[AM05+U] tetragonal scheelite BiVO₄: V/N = 12.7 Å^3/atom [measured: BiVO4 (Pbcn): volume 13.44 Å³/atom (diffraction)]
[AM05] WMo₅ (P-3m1, no. 164): V/N = 15.3 Å^3/atom
[DFT (PBEsol)] alpha-PbO2-type GeO₂, (001) plane strained biaxially by -1.5%: V/N = 9.1 Å^3/atom [measured: unstrained GeO2 (P42/mnm): volume 9.26 Å³/atom (diffraction)]
[HSE06 hybrid DFT] InGa5TlSb7 (R3m): V/N = 30.9 Å^3/atom
[HSE06 hybrid DFT] Cd3Ga3As3SeS2 (Cm): V/N = 24.6 Å^3/atom
[r2SCAN meta-GGA] Ti3C2 (R3m): V/N = 12.1 Å^3/atom
[PET-OMAD-S (machine-learned potential)] Mg₂AgPtSb₂ (P-4m2, no. 115): V/N = 21.6 Å^3/atom
[r2SCAN meta-GGA] Ga₃Al₃P₄As₂ (P3m1, no. 156): V/N = 21.2 Å^3/atom
[TM] Al₄CN₂O (I-42m, no. 121): V/N = 10.8 Å^3/atom
[HISS] ZrSnO₄ (Cmmm, no. 65), at 4 GPa: V/N = 12.0 Å^3/atom
[PET-OMat-S (machine-learned potential)] Ag₃Co (I4/mmm, no. 139) (remark: not the ground state): V/N = 16.3 Å^3/atom
[DFT-LDA] AgAlSnS₄ (I-4, no. 82): V/N = 22.3 Å^3/atom
[HSE06 hybrid DFT] MgCd₂HgTe₄ (Pm, no. 6), at 6 GPa: V/N = 30.8 Å^3/atom
[r2SCAN+D3(BJ)] BiNbO₄ (Pbcn, no. 60): V/N = 14.0 Å^3/atom [measured: BiNbO4 (P-1): volume 13.55 Å³/atom (diffraction)]
[optPBE-vdW] Co₂AlSi₂ (P-3m1, no. 164), (10-10) plane strained biaxially by +1.5%: V/N = 12.8 Å^3/atom
[r2SCAN meta-GGA] GeSi₅ (I-4m2, no. 119): V/N = 20.5 Å^3/atom
[r2SCAN+SOC] SnGe (F-43m): V/N = 28.8 Å^3/atom
[SevenNet-0 (machine-learned potential)] SnS₂ (I-42d, no. 122): V/N = 30.7 Å^3/atom
[r2SCAN meta-GGA] CuAu-I Ga₀.₅Al₀.₅As: V/N = 22.8 Å^3/atom
[r2SCAN-L] ordered Sn₀.₅Ge₀.₂₅Si₀.₂₅ (Pmm2, no. 25), (001) plane strained biaxially by +0.75%: V/N = 28.3 Å^3/atom
[r2SCAN meta-GGA] Mg₆SSe₅ (C2/m, no. 12): V/N = 20.0 Å^3/atom
[PET-OMat-S+D3(BJ) (machine-learned potential)] NSe2O (P-1), at 0.5 GPa: V/N = 17.5 Å^3/atom
[HSEsol] Zn₃N₂ (C2/m, no. 12): V/N = 10.7 Å^3/atom
[r2SCAN+SOC] ZrPtGeSi (Pmn2₁, no. 31): V/N = 17.2 Å^3/atom
[DFT (PBEsol)] ordered Nb₀.₅Ta₀.₅Al (Cmmm, no. 65): V/N = 16.4 Å^3/atom
[PET-MAD-S 1.6+D3(BJ) (machine-learned potential)] RbAg₂RhF₆ (R-3, no. 148): V/N = 16.2 Å^3/atom
[vdW-DF2] BaCa₃Zn₄Ge₄ (C2/m, no. 12), [001] axis strained uniaxially by -2.4%: V/N = 25.3 Å^3/atom
[PET-OMAD-S (machine-learned potential)] BaSrMo₂O₈ (Pm, no. 6), (100) plane strained biaxially by +0.8%: V/N = 16.3 Å^3/atom
[r2SCAN+SOC] LaZr₃ (P-6m2, no. 187): V/N = 25.9 Å^3/atom
[optB86b-vdW] AuAl (P6/mmm, no. 191): V/N = 19.5 Å^3/atom
[BEEF-vdW] Fe3Ge (Pm-3m), -2% uniaxial strain along [111]: V/N = 12.0 Å^3/atom [measured: unstrained Fe3Ge (P63/mmc): volume 12.21 Å³/atom (diffraction)]
[r2SCAN+rVV10] Zr₂Si (I4/mcm, no. 140): V/N = 19.3 Å^3/atom [measured: volume 19.29 Å³/atom (diffraction)]